{"formula": "Ta₂ZrSiC₄ (112̄0) surface", "sg": "P3m1", "case": "8.4 Å thick film", "xc": "PBEsol", "calculated energy band gap [eV]": 0.00}
{"formula": "ScBiO3", "sg": "P21/c", "case": "(001) surface, 11.3 Å film", "xc": "HISS", "calculated energy band gap [eV]": 4.65}
{"formula": "Al₇Ag₄ (100) surface", "sg": "C2/m", "case": "9.1 Å thick film", "xc": "PBEsol", "calculated energy band gap [eV]": 0.00}
{"formula": "Ti₂MoNbO₈", "sg": "C222", "xc": "LAK", "calculated energy band gap [eV]": 0.00}
{"formula": "FrK2As", "sg": "Fm-3m", "case": "(110) surface, 5.9 Å film", "xc": "HSE06", "calculated energy band gap [eV]": 0.29}
{"formula": "yttrium monosilicide", "sg": "Cmcm", "xc": "HISS+SOC", "calculated energy band gap [eV]": 0.00}
{"formula": "Ir3Rh", "sg": "I4/mmm", "xc": "HSE06", "calculated energy band gap [eV]": 0.00}
{"formula": "Al₃Cu₂CoZrSc₂ (010) surface", "sg": "Amm2", "case": "5.7 Å thick film", "xc": "HISS", "calculated energy band gap [eV]": 0.00}
{"formula": "caesium tetrachloroaluminate (100) surface", "sg": "Pnma", "case": "5.8 Å thick film", "xc": "TASK", "remark": "doubtful", "calculated energy band gap [eV]": 8.06}
{"formula": "InNiLa (101̄0) surface", "sg": "P6̄2m", "case": "19.2 Å thick film", "xc": "PBEsol", "calculated energy band gap [eV]": 0.00}
{"formula": "Mo2HfTaC2N2", "sg": "C2/m", "xc": "r2SCAN+rVV10", "calculated energy band gap [eV]": 0.00}
{"formula": "RhLuLiSb", "sg": "Imm2", "xc": "PBE0+SOC", "calculated energy band gap [eV]": 1.47}
{"formula": "L12 Rh₃Nb (111) surface", "case": "8.9 Å thick film", "xc": "HSE06", "calculated energy band gap [eV]": 0.00}
{"formula": "TlMoOI₄", "sg": "C2", "case": "sheet, 1 monolayer", "xc": "HISS", "remark": "not the ground state", "calculated energy band gap [eV]": 1.62}
{"formula": "In₅AgMg₄", "case": "(110) film, thickness ≈ 9 Å, Sn substituted for the outermost In", "xc": "r2SCAN", "calculated energy band gap [eV]": 0.00}
{"formula": "SnAu₂SrSe₃S", "sg": "P1", "xc": "HSE06", "calculated energy band gap [eV]": 1.33}
{"formula": "LaIr2Ge2", "sg": "P4/nmm", "case": "(100) surface, 4.3 Å film", "expt.": "bulk LaIr2Ge2 (P4/nmm): band gap 0 eV (a metal, no gap)", "xc": "HSE06", "calculated energy band gap [eV]": 0.00}
{"formula": "Al₂SrH₂", "case": "(11-20) film, ≈14-Å-thick layer", "xc": "r2SCAN", "calculated energy band gap [eV]": 0.00}
{"formula": "HfAgZn", "sg": "I4mm", "xc": "PBEsol", "calculated energy band gap [eV]": 0.00}
{"formula": "RuTiZr₂N₄", "sg": "P2₁/m", "xc": "LDA", "calculated energy band gap [eV]": 0.00}
{"formula": "Ga₃MgBa (100) surface", "sg": "I4̄m2", "case": "9.0 Å thick film", "xc": "HSE06", "calculated energy band gap [eV]": 0.00}
{"formula": "Sn₂CaS₃ (110) surface", "sg": "I4/mmm", "case": "5.7 Å thick film", "xc": "HSEsol", "calculated energy band gap [eV]": 2.20}
{"formula": "GaZn₂Y₃ (110) surface", "sg": "P4/mmm", "case": "7.5 Å thick film", "xc": "HSE06", "calculated energy band gap [eV]": 0.00}
{"formula": "InPdPtLa", "sg": "P6̄m2", "xc": "HSE06", "calculated energy band gap [eV]": 0.00}
{"formula": "FeCo2B", "case": "(010) film, about 10 Å thick, with Ni for the outermost Co", "xc": "HSE06", "calculated energy band gap [eV]": 0.00}
{"formula": "B2 YRh", "sg": "Pm-3m", "xc": "HSE06", "calculated energy band gap [eV]": 0.00}
{"formula": "Sc₃AsTe (010) surface", "sg": "P2₁/m", "case": "3.9 Å thick film", "xc": "r2SCAN+rVV10", "calculated energy band gap [eV]": 0.00}
{"formula": "Rh₂YCa (110) surface", "sg": "P4/mmm", "case": "9.5 Å thick film", "xc": "r2SCAN+D3(BJ)-ATM", "calculated energy band gap [eV]": 0.00}
{"formula": "BiLi₂RbCl₆ (112̄0) surface", "sg": "R3̄", "case": "13.1 Å thick film", "xc": "HISS", "remark": "doubtful: the cells may differ in a second way, such as a distortion that only some of them made, so their differences needn't come from the stated change", "calculated energy band gap [eV]": 4.80}
{"formula": "Au₂GeBi₂ (001) surface", "sg": "P1̄", "case": "9.0 Å thick film", "xc": "LDA", "calculated energy band gap [eV]": 0.00}
{"formula": "Li₃PSSe₃", "sg": "Cm", "xc": "CAM-B3LYP", "calculated energy band gap [eV]": 6.11}
{"formula": "PtNb₈", "case": "(110) film, thickness ≈ 14 Å, Ta substituted for the outermost Nb", "xc": "HSE06", "calculated energy band gap [eV]": 0.00}